Calculations on VPbO3 (space group P21/m, monoclinic) (AFM stacking of FM (010) layers) with PBEsol yield a calculated band gap of 0.30 eV. Calculations on Ta2W3N5 (space group Amm2) (at 2.5 GPa) with r2SCAN yield a density of states within about 0.2 eV of the Fermi level of 0.371 states/eV per atom. Calculations on TiSiC2 (space group R3m, rhombohedral) with EV93 yield a calculated band gap of 0.87 eV. With HSE06, we obtain for PtZr3S6Se2 (space group P3m1, trigonal) a calculated band gap of 1.04 eV. With PBEsol+SOC, we obtain for Zn6Au2CoTa3 (space group Cmmm, orthorhombic) (remark: not the ground state) a net moment of 0.10 μB per atom. Calculations on C5H10N2O6 (space group P21, monoclinic) (at 2 GPa) with r2SCAN+D3(BJ) yield a volume of 7.9 Å³ per atom. In experiments on C5H10N2O6 (P21) at ambient pressure, the volume is 9.01 Å³/atom (80 K, diffraction). Calculations on HfTiPd2Ni2Al2 (space group Pmn21) with PET-MAD-S 1.6 (machine-learned potential) yield a volume of 14.6 Å³ per atom. With PET-MAD-S 1.6 (machine-learned potential), we obtain for TiAg2Rb2Se4 (space group C222, orthorhombic) a shear modulus (Hill average) of 11.64 GPa, a Young's modulus (Hill average) of 29.99 GPa, a Poisson's ratio (Hill average) of 0.288, a longitudinal speed of sound in a polycrystal of 2.864 km/s, a transverse speed of sound in a polycrystal of 1.563 km/s and an elastic Debye temperature of 168.8 K. With PBEsol, we obtain for SrCa4Te5 (space group R-3m, rhombohedral) a volume of 32.2 Å³ per atom. Calculations on AuNiAg2 (space group P4/mmm, tetragonal) (at 1.5 GPa) with TPSS yield a mean Fermi velocity of 4.605 10⁵ m/s. With LDA, we obtain for rutile vanadium dioxide (space group P42/mnm, tetragonal) (↑↓↑↓ spin order) (remark: doubtful) a largest spin moment on one atom of 0.021 μB. With HSE06, we obtain for AuNb8 (space group I4/mmm, tetragonal) (biaxially strained by -1% in the (001) plane) a calculated band gap of 0.00 eV. With RPA@PBEsol, we obtain for Pd5Si (space group P-62m) (remark: doubtful: it includes the strain energy of another functional's geometry) an energy of formation of -0.27 eV per atom. Calculations on Cu4Si (space group I4/m, tetragonal) (uniaxial strain ∥ [110]: +1%, transverse dimensions constant) with HSE06 yield a calculated band gap of 0.00 eV. With r2SCAN, we obtain for Al2Ru (space group P4/mmm) a volume of 16.7 Å³ per atom. Calculations on Si4H8N2S2 (space group C2/c, monoclinic) (biaxially strained by -1% in the (100) plane) with rVV10 yield a mean electron mass of 1.18 electron masses.